## AuRh3 (Pm-3m)
MACE-MPA-0 (machine-learned potential) results
remark: without LO-TO splitting
highest phonon wavenumber at q = 0 (without LO–TO splitting): 185 cm^-1

## In4AuPd5 (P4/mmm), +3% (100) biaxial strain
PBEsol+DMFT results
highest long-lived on-site d-electron moment in the paramagnetic (PM) phase: 0.012 Bohr magnetons
highest instantaneous on-site magnetic moment of the d electrons: 0.635 Bohr magnetons
quasiparticle mass renormalisation: 1.006

## zinc-blende AlAs (F-43m), -1% biaxial strain in the (001) plane
PET-OMat-S (machine-learned potential) results
mean atomic volume: 23 A^3/atom
experiment: unstrained AlAs (F-43m): volume = 22.67 Å³/atom (diffraction)

## VMnCsF6 (P312)
PBEsol+DMFT results
highest long-lived on-site d-electron moment in the paramagnetic (PM) phase: 4.916 Bohr magnetons
highest instantaneous on-site magnetic moment of the d electrons: 4.924 Bohr magnetons

## CuZn3Se4 (P-43m)
r2SCAN meta-GGA results
mean atomic volume: 22 A^3/atom

## HfMoWN3 (Imm2), at 7.5 GPa
HSE06 hybrid DFT results
calculated band gap E_g: 0.0 eV

## rutile VO2 (P42/mnm), +1.5% shear strain between [001] and [100]
LDA+SOC results
total magnetic moment per atom: 0.3 μ_B/atom

## CrCu2Se4 (I-42m), [001] axis strained uniaxially by +2%
r2SCAN+rVV10 results
mean atomic volume: 22 A^3/atom

## Pt5Os4 (I4/mmm)
HSE06 hybrid DFT results
calculated band gap E_g: 0.0 eV

## ordered Rb0.5Na2.5As (Immm)
WC results
calculated band gap E_g: 0.0 eV

## Ni6Pd14Sb7 (R-3)
DFT (PBE) results
highest spin magnetic moment among all atomic sites: 0.000 Bohr magnetons

## Y3Al9N2 (P-3m1)
SevenNet-l3i5 (machine-learned potential) results
min. optical phonon freq. at Γ (imag. as negative): -144.2 cm^-1

## Al3In4P4Sb3 (R3m)
HSE06 hybrid DFT results
calculated minimum direct band gap: 0.252 eV

## TaS2 (R-3m), at 0.5 GPa
r2SCAN+D3(BJ) results
mean atomic volume: 19 A^3/atom
experiment: TaS2 (Fmm2) at ambient pressure: volume = 35.06 Å³/atom (diffraction)

## CaLa2MnO6 (R-3)
r2SCAN+rVV10 results
total magnetic moment per atom: 0.3 μ_B/atom

## PbRhSc3Y3Si (P-6), -2.4% (0001) biaxial strain
r2SCAN meta-GGA results
lattice strain perpendicular to the (0001) planes: 2.791 %